Computed values

[PBE+D3(BJ)] ordered AlP0.4As0.6 (space group R3m, rhombohedral): hole mass (harmonic mean over directions) = 0.294 m_e, shear modulus (Hill average) = 44.24 GPa, Young's modulus (Hill average) = 111.6 GPa, elastic constant C11 = 145.8 GPa, elastic constant C12 = 48.77 GPa
[PBE] HfTaNbC3 (space group P-3m1), P-3m1 order with 33% unlike pairs: density of states within about 0.4 eV of the Fermi level = 0.307 states/eV per atom, energy relative to the P3m1 order = 3.485 meV/atom
[GFN1-xTB (tight binding)] germanium (space group P43212, tetragonal): elastic constant C33 = 77.97 GPa, elastic constant C44 = 38.80 GPa, Poisson's ratio (Hill average) = 0.234, Vickers hardness (empirical estimate) = 5.730 GPa, longitudinal speed of sound in a polycrystal = 4.501 km/s, transverse speed of sound in a polycrystal = 2.653 km/s [experimental value: Ge (Fd-3m): Poisson's ratio = 0.27 (298 K), microindentation hardness = 7.644 GPa, longitudinal speed of sound = 5400 m/s (low frequency); Ge (cubic, Fd-3m): transverse speed of sound = 3.2 km/s]
[PBE+D3(BJ)] CsCl-type CsI (space group Pm-3m): volume = 48 Å³/atom [experimental value: volume = 47.62 Å³/atom (diffraction)]
[MACE-MPA-0+D3(BJ) (machine-learned potential)] YSi2NbO8 (space group I-4m2): volume = 11 Å³/atom
[PBEsol] Mg4CdPdAs4 (space group Pm, monoclinic): formation energy = -0.4 eV/atom
[PBEsol] ordered Mg0.6Zn0.4S (space group I4/mmm, tetragonal): lowest optical phonon at the zone centre (negative if imaginary) = 33.93 cm⁻¹
[PBEsol+U] SrCdZnAs2 (space group P3m1, trigonal): lowest optical phonon at the zone centre (negative if imaginary) = 59.39 cm⁻¹
[PBE] tetragonal ZrOS (space group P4/nmm), +0.75% biaxial strain in the (001) plane (remark: doubtful): mean electronic relative permittivity = 10.27, long-wavelength refractive index (mean over directions) = 3.205
[PBE+U] SbNi2GaO6 (space group R3): formation energy = -1.7 eV/atom
[r2SCAN] tantalum diselenide, sheet, uniaxial strain of +1.5% parallel to the shortest primitive vector: work function = 5.6 eV
[PET-MAD-S 1.6 (machine-learned potential)] ordered PbZr0.5Ti0.5O3 (space group P4mm, tetragonal): volume = 14 Å³/atom
[PET-OMat-S (machine-learned potential)] MoReS2Se2, sheet, +1% equibiaxial in-plane strain: energy relative to the unstrained cell = 1.996 meV/atom, mean in-plane stress, positive in tension = 1.027 N/m
[PBE] PtCu5 (space group P4/mmm, tetragonal), cell parameters taken from NiCu5: density of states within about 0.2 eV of the Fermi level = 0.385 states/eV per atom
[GFN1-xTB (tight binding)] wurtzite AlAs (space group P63mc), +0.75% uniaxial strain along [1-100] (remark: without LO-TO splitting): highest zone-center phonon = 343 cm-1 [experimental value: unstrained AlAs (zinc blende, F-43m): highest zone-centre phonon = 363 cm⁻¹ (Raman)]
[WC] L21 Ni2MnIn: magnetic moment = 1.0 μB/atom [experimental value: saturation moment per atom = 1.085 μB (low-temperature magnetization)]